Compound, Symmetry, System, Theory, Remark, Result, observed
SnSiO4, Pmn21, -, DFT (r2SCAN), -, theoretical band gap 2.85 eV, -
27R-SiC, R3m, +3% uniaxial strain along [0001], MEAM (force field), -, mean atomic volume 10.6 Å³/atom, "unstrained SiC (27-layer polytype, R3m): volume = 10.34 Å³/atom (diffraction)"
Th2Al, I4/mcm, -, DFT (PBEsol), -, incompressibility 73 GPa, -
MoCu2Al, F-43m, -, LAK, doubtful, mean atomic volume 14.2 Å³/atom, -
WMoO6, Cmcm, -, HSE06@PBE, -, theoretical band gap 1.51 eV, -
GaB4P5, Cm, -, DFT (PBEsol), -, theoretical band gap 0.36 eV, -
SnSi9, R3m, -, DFT (PBE), without LO-TO splitting, ω_max(Γ) 486 cm⁻¹, -
Er2Fe2AlSi4, Cmce, -, DFT (PBE), -, mean atomic volume 15.7 Å³/atom, -
GeSi5N8, Pm, "[010], [001] shear strain component = +4.5%", GFN1-xTB (tight binding), -, hole effective mass (harmonic mean over directions) 1.844 mₑ; strain energy 4.649 meV per atom; shear stress 2.864 GPa, -
willemite-II Si3N4, I-43d, at 4 GPa, GFN1-xTB (tight binding), -, mean atomic volume 10.2 Å³/atom, "Si3N4 (P63/m) at ambient pressure: volume = 10.39 Å³/atom (200 K, diffraction)"
In3NSb2, Immm, -, SCAN, -, mean atomic volume 23.3 Å³/atom, -
GaN, P-6m2, -, rVV10, -, mean atomic volume 14.3 Å³/atom, GaN (P63mc): volume = 11.52 Å³/atom (diffraction)
InAlN2, P3m1, -0.5% (0001) biaxial strain, DFT (PBEsol), -, strain energy 0.689 meV per atom; avg. in-plane stress (+ = tension) -1.611 GPa, -
IrPtNi2Si4, Pm, -, MACE-MPA-0 (machine-learned potential), -, mean atomic volume 13.6 Å³/atom, -
Cs2TiCl6, Fm-3m, -, DFT (PBE), -, theoretical band gap 2.26 eV, "Cs2TiCl6 (Fm-3m): optical gap = 2.54 eV (film, optical absorption onset)"
Sc2InN3, P4/mmm, uniaxially strained by +1.5% along [001], HSEsol, "doubtful: the step to a band edge, which was taken from another method's bands, may not hold here", theoretical band gap 1.19 eV, -
Sn2GeSeTe2, P-3m1, "[0001], [1-100] shear strain component = +3.6%", DFT (r2SCAN), -, theoretical band gap 0.00 eV, -
In6P5As, Pm, -, PET-OMAD-S (machine-learned potential), -, lowest zone-centre optic mode frequency (negative when imaginary) 45.31 cm⁻¹, -
GeBi4Te7, P-3m1, -, DFT (PBE), doubtful: it includes the strain energy of another functional's geometry, formation energy from the elements -0.21 eV atom⁻¹, "formation enthalpy = -231.7 kJ/mol, or -0.2001 eV/atom (powder, 298 K, EMF of concentration cells)"
SrZrPd4Ga4, P4mm, -4.5% biaxial strain in the (001) plane, DFT (PBEsol), -, mean density of states in a window of roughly ±0.2 eV centred on EF 0.672 states/eV per atom, -
GaAlSb2, R3m, under 0.5 GPa pressure, DFT (LDA), doubtful: the gap is so narrow that the bands may be crossed or inverted, theoretical band gap 0.08 eV, -
Ga2TeSe, P-6m2, -, PBE+D3(BJ), -, mean atomic volume 27.2 Å³/atom, -
ZrTiS4, P-3m1, "[0001], [1-100] shear strain component = +5.4%", PBE+D3(BJ), -, lowest zone-centre optic mode frequency (negative when imaginary) 29.10 cm⁻¹, -
Y3Sc2InAs6, P3m1, -, DFT (LDA), doubtful: it includes the strain energy of another functional's geometry, formation energy from the elements -1.22 eV atom⁻¹, -
Pb3Si3C2, P3m1, -, WC, -, theoretical band gap 0.00 eV, -
Ru3Pt, Pm-3m, -, DFT (PBE), -, mean atomic volume 14.3 Å³/atom, -
NbW2Mo3, C2/m, -0.8% (001) biaxial strain, PET-MAD-S 1.6 (machine-learned potential), -, strain energy 2.262 meV per atom; avg. in-plane stress (+ = tension) -2.819 GPa, -
LiSe2O2Cl, Imm2, -, PBEsol+D3(BJ), -, hole effective mass (harmonic mean over directions) 1.088 mₑ, -
Sn3Ge3N8, C2, -, GLLB-SC, -, theoretical band gap 1.69 eV, -
ScGaAl4N6, Cm, on the lattice of ScInAl4N6, PBE0, -, theoretical band gap 5.23 eV, -
orthorhombic Ba2In2O5, -, uniaxially strained by +1% along [100], HSE06@PBE, -, theoretical band gap 2.24 eV, "Ba2In2O5 (Ima2): optical gap = 2.94 eV (at an unstated temperature, by diffuse reflectance spectroscopy, on a polycrystal)"
HfZrO4, P-4m2, +1.5% (001) biaxial strain, DFT (PBEsol), -, out-of-plane strain ε⊥ for the (001) orientation -0.580 %, -